Simulation summary

formula; symmetry; case; functional; remark; volume [Å³ per atom]; observed
Sr₂OsO₂S₂; Imm2; -; MACE-MPA-0 (machine-learned potential); -; 19.1; -
AlWMo₂; P2/m; +0.8% biaxial strain in the (100) plane; GGA-PBEsol; -; 15.4; -
LaPbGe; P6̄m2; -; GGA-PBE; -; 29.1; -
TiPtTe4; P2/m; -; PBE+D3(BJ); -; 25.5; -
PdAu; R3̄m; +1.2% uniaxial strain along [1-100]; GGA-PBEsol; -; 15.8; -
GeSi₃O₈; P3; -; r2SCAN meta-GGA; -; 16.2; -
Ta₄GeC₃; P4̄3m; +0.5% uniaxial strain along [001]; PET-OMAD-S (machine-learned potential); -; 15.9; -
B2 ScRu; -; -; GGA-PBE; -; 16.5; volume = 16.43 Å³/atom (diffraction)
ZrWC₂; Pmm2; -1% uniaxial strain along [001]; DFT-LDA; -; 11.4; -
W2Mo2Se7Te; P3m1; -3% biaxial strain in the (0001) plane; GFN1-xTB (tight binding); -; 18.2; -
Ga₂NP; Pm; -2% biaxial strain in the (100) plane; GGA-PBEsol; -; 15.1; -
Sr₂TiMnO₆; P4/mmm; +1.2% uniaxial strain along [110]; PET-OMat-S (machine-learned potential); not the ground state; 12.0; -